Th2NSbO (P3m1); SevenNet-0 (machine-learned potential); formation energy: -2.2 eV/atom
monoclinic HI2Rb (C2/c, monoclinic); HSE06+BSE; binding energy of the lowest direct exciton: 1.354 eV; energy of the lowest bright exciton: 3.837 eV; refractive index at 589 nm with excitons: 2.082
rhombohedral CCoV2 (R3m, rhombohedral); DFT-LDA; computed band gap: 0.0 eV
Ag2HgBr2I2 (P1), +1.5% biaxial strain in the (010) plane; DFT (PBEsol) (remark: without LO-TO splitting); highest zone-center phonon: 146 cm-1
cubic AsLaO6Ra2 (Fm-3m, cubic); DFT (r2SCAN); static dielectric constant: 21
rhombohedral Sb2Se2Te (R-3m, rhombohedral), -3% uniaxial strain along [11-20], other dimensions held; PET-OMat-S+D3(BJ) (machine-learned potential) (remark: without LO-TO splitting); highest zone-center phonon: 182 cm-1
TaRu3 (Pm-3m); r²SCAN+rVV10; density of states within about 0.4 eV of the Fermi level: 1.069 states/eV per atom
triclinic gold(III) oxide chloride (AuOCl) (P-1, triclinic); rVV10; lowest optical phonon at the zone centre (negative if imaginary): 88.99 cm⁻¹
KNa2BiO4 (I-42m); DFT (PBEsol); elastic constant C13: 25.65 GPa; elastic constant C33: 30.18 GPa; elastic constant C44: 14.73 GPa; Poisson's ratio (Hill average): 0.331; longitudinal speed of sound in a polycrystal: 3.467 km/s; transverse speed of sound in a polycrystal: 1.744 km/s
LiTiRhPb (F-43m); PBEsol on HSE06 bands with spin–orbit coupling; hole mobility at 300 K (mean over directions): 20.13 cm²/(V s)
Y6InBiC2 (Fm-3m); DFT-LDA; formation energy: -0.7 eV/atom
tetragonal BC2Zn2 (I4/mmm, tetragonal); HSE12; density of states within about 0.2 eV of the Fermi level: 0.113 states/eV per atom; shear modulus (Hill average): 27.81 GPa; Young's modulus (Hill average): 78.10 GPa; elastic constant C11: 192.2 GPa; elastic constant C12: 117.0 GPa; elastic constant C13: 52.15 GPa
orthorhombic Pt3Ta (Fmmm, orthorhombic); hybrid DFT (HSE06); volume: 15 Å³/atom [experimental value: Pt3Ta (Pmmn): volume = 15.39 Å³/atom (diffraction)]
tetragonal Hg2SeTe (I-42d, tetragonal); DFT (PBEsol); shear modulus (Hill average): 14.18 GPa; Young's modulus (Hill average): 38.60 GPa; elastic constant C11: 56.73 GPa; elastic constant C12: 41.13 GPa; elastic constant C13: 41.29 GPa; elastic constant C33: 56.57 GPa
tetragonal Al2BInN4 (P-42m, tetragonal), +3% biaxial strain in the (001) plane; DFT (r2SCAN); strain normal to the (001) plane: -3.095 %
monoclinic Hg3STe4Zn2 (Cm, monoclinic); hybrid DFT (HSE06); computed band gap: 0.5 eV